DFT results

- MoMg3N4 (Pmn21): DFT-r2SCAN highest piezoelectric coupling k² for thickness-longitudinal vibration 10.5 %, maximum longitudinal piezoelectric strain coefficient 15.3 pC/N, highest longitudinal piezoelectric stress constant 1.33 C/m², max. clamped-film piezoelectric constant e31,f 1.30 C/m², highest longitudinal piezoelectric g constant 125.3 mV m/N, maximum energy harvesting figure of merit e31,f²/ε 15.7 GPa
- wolframite-type NbScO4 (P2/c): DFT-r2SCAN fraction of the positive contribution to thermal expansion canceled by modes with negative Grüneisen parameters at 300 K (r2SCAN) 9 %, r2SCAN full-QHA average linear CTE at 300 K 4.2 ×10⁻⁶ K⁻¹, mean (∂P/∂T)_V (300–1000 K, r2SCAN) 2.87 MPa/K
- In2HgSe3 (R3m): r2SCAN+rVV10 bulk modulus K 31 GPa
- NbYCa2O6 (P21/c): r2SCAN with the gap of HSE06, with independent particles largest principal refractive index in the long-wavelength limit 2.02, Wemple–DiDomenico oscillator energy 9.0 eV
- KIrSe2 (P-3m1): G₀W₀@r2SCAN (with r2SCAN's spin-orbit coupling added) theoretical minimum direct band gap (G0W0+SOC) 1.89 eV, lowest direct bandgap relative to the fundamental bandgap (one-shot GW with spin-orbit interaction) 0.08 eV
- ScKH2As2O8(110) (C2/c): r2SCAN+rVV10 γ_surf 0.65 J/m²
- Li3Zn2SbO6 (C2/m): DFT-r2SCAN crystallographic density D_x 5.32 g/cm^3, signed distance to the hull of all other phases (positive above) 13 meV atom⁻¹, crystal binding energy relative to isolated atoms 4.15 eV atom⁻¹
- LaAsTe (Pnma): rev-vdW-DF2 atomic volume 28.3 Å^3/atom [measured: volume 28.05 Å³/atom (153 K, diffraction)]
- BaSrDySbO6 (F-43m), (311) surface: DFT-r2SCAN (remark: may be polar) γ_surf 1.48 J/m²
- Ca2La2In2N (I4/mmm), (116) surface: DFT-r2SCAN γ_surf 0.48 J/m²
- RuNb4Ta4(110) (I4/mmm): r2SCAN+rVV10 γ_surf 2.79 J/m²
- Sc3GeN2 (P63/mmc), (20-21) surface: DFT-r2SCAN γ_surf 1.53 J/m²
- BeCdO2 (I-42d): DFT-r2SCAN phonon thermal conductivity κ_ph in the direction where it is highest, from the Boltzmann equation with r2SCAN at 300 K 9.13 W/m-K
- Ta3Sb (Pm-3n): DFT-r2SCAN Allen-Dynes logarithmic average frequency ω_ln calculated with the r2SCAN functional 14.4 meV, clean-limit London penetration depth (r2SCAN) 90 nm, r2SCAN superconducting coherence length in the clean limit 3041 nm, λ⟨ω²⟩ (r2SCAN) 97 meV²
- InFe3Si2(20-21) (P6/mmm): DFT-r2SCAN γ_surf 1.63 J/m²
- PdNb3 (Cmmm): DFT-r2SCAN theoretical VBM–CBM gap 0.00 eV